Computed values

Task: estimate the PBEsol result for CoAuCu [P3m1] (at 5 GPa).
Answer: mean density of states in a window of roughly ±0.2 eV centred on EF 0.927 states/eV per atom and highest spin moment of any atom 1.673 μ_B

Task: estimate the PBEsol result for Ti2PdPtGeSi [No. 25].
Answer: volume 17.0 Å^3/atom

Task: estimate the AM05 result for La2CoHfO6 [P4/mmm] (remark: doubtful: it includes the strain energy of another functional's geometry).
Answer: E_form -2.90 eV per atom

Task: estimate the PBEsol result for TiMoCu2 [No. 99].
Answer: mean density of states in a window of roughly ±0.2 eV centred on EF 1.040 states/eV per atom, ⟨vF⟩ 2.188 10⁵ m/s, direction-averaged Drude plasma frequency 3.515 eV, Drude plasma frequency for light polarized in the basal plane 3.614 eV, Drude plasma frequency for light polarized along c 3.308 eV and directionally averaged resistivity–mean free path product 11.21 10⁻¹⁶ Ω m²

Task: estimate the LAK result for Fe2Pd3Ag3 [P4mm].
Answer: calculated band gap 0.00 eV

Task: estimate the PBEsol result for Cr2VAs2I2 [C2/m] (-1% biaxial strain in the (001) plane).
Answer: a 13.33 Å, lattice parameter b 3.763 Å, c 6.814 Å, density 5.985 g/cm^3, avg. NN distance rNN 2.538 Å and shortest As nearest-neighbour distance 2.433 Å

Task: estimate the PBE+D3(BJ) result for TaGaF5 [No. 71].
Answer: E_form -2.18 eV per atom

Q: What does rev-vdW-DF2 give for PbSe [Cmcm]?
A: The a is 4.280 Å, the lattice parameter b is 11.98 Å, the c is 4.473 Å, the density is 8.284 g/cm^3 and the avg. NN distance rNN is 2.846 Å.
Experiment gives PbSe (rock salt, Fm-3m) a density of 8.26 g/cm³.

Q: What does PBE give for Ga3PAsSb [No. 44] (in the In3PAsSb lattice)?
A: The calculated band gap is 0.00 eV.

Q: What does GLLB-SC give for an ultrathin sheet of bismuth trisulfide?
A: The calculated minimum vertical band gap is 2.492 eV.

Task: estimate the PBEsol result for AgSn3 [No. 221] ([001], [110] shear strain component = +3%).
Answer: ⟨vF⟩ 8.156 10⁵ m/s

Task: estimate the PBEsol result for GaSc2BN4 [P3m1].
Answer: direction-averaged hole mass mh (harmonic mean) 0.629 m_0

Task: estimate the PBE result for CsYZr2O6 [No. 123].
Answer: density 5.745 g/cm^3, avg. NN distance rNN 2.231 Å, a 4.165 Å, c 8.336 Å and average Zr-site bond length (6 nearest neighbors) 2.102 Å

Q: What does PBE give for ordered Sn0.5Si0.5C [No. 115] (biaxial ε∥ = +3%, (110) plane)?
A: The E(ε) − E(0) is 21.01 meV/atom and the avg. in-plane stress (+ = tension) is 8.148 GPa.

Q: What does PBEsol give for TiNbCo4Al2 [No. 25] (ε_[001] = -2%, uniaxial)?
A: The calculated band gap is 0.00 eV.

Q: What does CHGNet 0.3.0 (machine-learned potential) give for FePt2Cu [Pmmm] (-1% uniaxial strain along [010])?
A: The volume is 14.0 Å^3/atom.

Q: What does LDA give for MnBi2Te4 [R-3m] (-1.5% biaxial strain in the (0001) plane)?
A: The highest spin moment of any atom is 4.591 μ_B.
In experiments on unstrained MnBi2Te4 (R-3m), the ordered moment is 4.04 μB (for Mn, 10 K, neutron powder diffraction).

Task: estimate the PBE result for gamma-trilithium arsenate ((001) in-plane biaxial strain of +1.5%, no out-of-plane cell relaxation) (remark: doubtful).
Answer: direction-averaged hole mass mh (harmonic mean) 4.015 m_0

Task: estimate the PBEsol result for PtPdMn2 [No. 12] (remark: not the ground state).
Answer: net magnetization 2.05 μB per atom

Q: What does optB88-vdW give for ScBi2FeO6 [R3] (-0.75% uniaxial strain along [0001]) (remark: not the ground state)?
A: The net magnetization is 0.50 μB per atom.

Task: estimate the GFN1-xTB (tight binding) result for fcc elemental tin.
Answer: volume 20.2 Å^3/atom
When Sn (I41/amd) is measured, the volume is 27.06 Å³/atom (298 K, diffraction).

Task: estimate the LDA result for SbVSe4 [No. 187].
Answer: net magnetization 0.15 μB per atom

Q: What does MACE-MPA-0 (machine-learned potential) give for In2PN [No. 115]?
A: The volume is 20.5 Å^3/atom.

Task: estimate the PBE result for ordered Ta0.5Nb0.5Pt3 [No. 123].
Answer: volume 16.0 Å^3/atom

Q: What does r2SCAN give for MoRuN2 [P3m1] (at 15 GPa)?
A: The a is 2.844 Å, the c is 11.07 Å, the density is 9.637 g/cm^3, the avg. NN distance rNN is 2.060 Å, the shortest N nearest-neighbour distance is 1.955 Å and the maximum first-shell bond length around nitrogen is 2.256 Å.

Q: What does PBEsol give for Ti3AlN4 [No. 221] (remark: doubtful: it includes the strain energy of another functional's geometry)?
A: The E_form is -1.92 eV per atom.

Q: What does PBE give for LaYAl2O6 [No. 155] (at 8 GPa)?
A: The a is 5.295 Å, the c is 12.82 Å, the density is 6.048 g/cm^3, the avg. NN distance rNN is 1.978 Å and the average Al-site bond length (6 nearest neighbors) is 1.891 Å.

Q: What does r2SCAN give for NaNb4O5F [P4/mmm]?
A: The density is 5.767 g/cm^3, the avg. NN distance rNN is 2.158 Å, the a is 4.154 Å, the c is 8.237 Å and the average Na-site bond length (12 nearest neighbors) is 2.904 Å.

Q: What does PBEsol give for Cr3MoO12 [No. 107] (at 6 GPa) (remark: doubtful)?
A: The volume is 12.2 Å^3/atom.

Task: estimate the EAM (force field) result for bcc Fe [Im-3m] (-1.5% biaxial strain in the (001) plane).
Answer: volume 11.6 Å^3/atom
Experimentally, unstrained Fe (Im-3m) has a volume of 11.64 Å³/atom (10 K, diffraction).

Q: What does SevenNet-0 (machine-learned potential) give for ordered TiCoGe0.5Si0.5 [No. 31]?
A: The lowest zone-center optical phonon frequency (negative if imaginary) is 90.40 cm⁻¹.

Q: What does HSE06 give for TaVNb2O10 [No. 8] (at 5 GPa) (remark: doubtful: the cells may differ in a second way, such as a distortion that only some of them made, so their differences needn't come from the stated change)?
A: The calculated band gap is 2.54 eV.